Computed values

Al₄PbCaO₈ (Imm2, No. 44) by DFT-r2SCAN → calculated direct band gap 4.43 eV
Ba3Sc2O6 (I4/mmm) by DFT-HSE06 → calculated direct band gap 3.42 eV, calculated Eg (with SOC) 3.42 eV
olivine-type GaYCaO₄ by DFT-HSE06 → calculated direct band gap 5.37 eV
Sc₂Cu₂Sr₃O₅S₂ (I4/mmm, No. 139) by DFT-HSE06 → calculated direct band gap 3.10 eV; vs lab value: band gap = 3.11 eV (powder, diffuse reflectance)
PbO₂ (I4̄2d, No. 122) by DFT-HSE06 → calculated direct band gap 1.79 eV
La₂Sr₂O₅ (Cmce, No. 64) by DFT-HSE06 → calculated direct band gap 4.95 eV, calculated Eg (with SOC) 4.91 eV
ZrBa₆S₈ (Fm3̄m, No. 225) by DFT-HSE06 → calculated direct band gap 3.18 eV
BaAg2O2 (P-3m1) by DFT-HSE06 → calculated direct band gap 1.37 eV
zinc blende InAs by DFT-HSE06 → calculated direct band gap 0.43 eV; vs lab value: band gap = 0.36 eV (zinc blende)
Pt₄SeS₃ (P4̄m2, No. 115) by DFT-HSE06 → calculated direct band gap 1.56 eV, calculated Eg (with SOC) 1.47 eV
Co2Si-type Sr₂Ge by DFT-HSE06 → calculated direct band gap 0.80 eV, mass per unit volume 4.04 g/cm3, signed distance to the hull of all other phases (positive above) -52 meV/atom
SnIn₅Sb₃Te (P1, No. 1) by DFT-HSE06 → calculated direct band gap 0.31 eV
Mn3Si2Se6 (P-31c) by DFT-HSE06 → calculated direct band gap 2.32 eV, calculated Eg (with SOC) 2.03 eV
rock salt BaTe by DFT-HSE06 → calculated direct band gap 2.71 eV
V₅Cs₂O₁₃ (I4mm, No. 107) by DFT-HSE06 → calculated direct band gap 2.48 eV
InZn₂AgTe₄ (I4̄, No. 82) by DFT-HSE06 → calculated direct band gap 1.34 eV
chalcopyrite-type NaPN₂ by DFT-HSE06 → calculated direct band gap 6.32 eV
HgCs₂SiTe₄ (I4̄2m, No. 121) by DFT-HSE06 → calculated direct band gap 1.97 eV
Pb₄NaCs₃ (Cmcm, No. 63) by DFT-HSE06 → calculated direct band gap 1.11 eV, calculated Eg (with SOC) 0.83 eV
RbKO₂H₂ (I4/m, No. 87) by DFT-HSE06 → calculated direct band gap 5.98 eV
WRb₂O₄ (C2/m, No. 12) by DFT-HSE06 → calculated direct band gap 6.31 eV, calculated Eg (with SOC) 6.17 eV
RuYCaSrO₆ (Pc, No. 7) by DFT-HSE06 → calculated direct band gap 2.83 eV
CaSnB₂O₆ (R3̄, No. 148) by DFT-HSE06 → calculated direct band gap 6.24 eV, calculated Eg (with SOC) 5.88 eV
Cd₅TeSe₄ (P3m1, No. 156) by DFT-HSE06 → calculated direct band gap 0.84 eV; vs lab value: CdSe0.8Te0.2 (alloy, P63mc): band gap = 1.56 eV (film, optical absorption)